First-principles data

Hf2ZrSe6 (C2/m), sheet, 2 layers; rev-vdW-DF2 (remark: doubtful); me* 0.35 m_e
RaSrBr4 (R-3m, No. 166); DD-RSH-CAM; calculated largest gap near EF 6.607 eV; calculated occupied-unoccupied gap 6.607 eV
Pd13Au3 (Amm2, No. 38), Li_Pd defect (site 1 of 7), substituted fraction x = 1/26; HSE06; density of states within about 0.4 eV of the Fermi energy 0.923 states/eV per atom
Ga2Te5 (I4/m, No. 87), Ru_Ga defect, substituted fraction x = 1/8; LDA; calculated largest gap near EF 0.350 eV; calculated occupied-unoccupied gap 0.000 eV; vs experimental value: Ga2Te5 (I4/m): smallest direct gap = 1.36 eV (film, optical absorption corrected for scattering)
LaIrRhSb2 (P4/nmm, No. 129), (100) facet, slab thickness = 9.1 Å; HSE06 (remark: doubtful: it includes the strain energy of another functional's geometry); surface energy σ 0.96 J m⁻²
Zr3V2Ge3 (P63/mcm, No. 193), neutral v_V defect, vs. pure elements, 32 atoms/cell; PBEsol; E_form 2.25 eV
Pt4Ni (I4/m, No. 87), (110) facet, slab thickness = 12.9 Å; PET-OMat-S (machine-learned potential); surface energy σ 2.37 J m⁻²
Ag2TlInS4 (I-4, No. 82); WC; formation energy from the elements -0.34 eV atom⁻¹
LaSc2Ga4 (Immm, No. 71), (100) facet, slab thickness = 6.1 Å; HSE06; vacuum work function 3.43 eV
Hf3ZrPd2 (P4mm, No. 99), neutral Zr_Hf defect (next to 9 Hf and 5 Pd), vs. pure elements, 24 atoms/cell; vdW-DF3-opt2; E_form 0.04 eV
Ti3Ni2Si4 (C2/m, No. 12), Ag_Ni defect, substituted fraction x = 1/8; optPBE-vdW (remark: doubtful: it includes the strain energy of another functional's geometry); substitution energy 2.33 eV
Ga2AlN2P (P3m1); r2SCAN; density of states within about 0.4 eV of the Fermi energy 0.061 states/eV per atom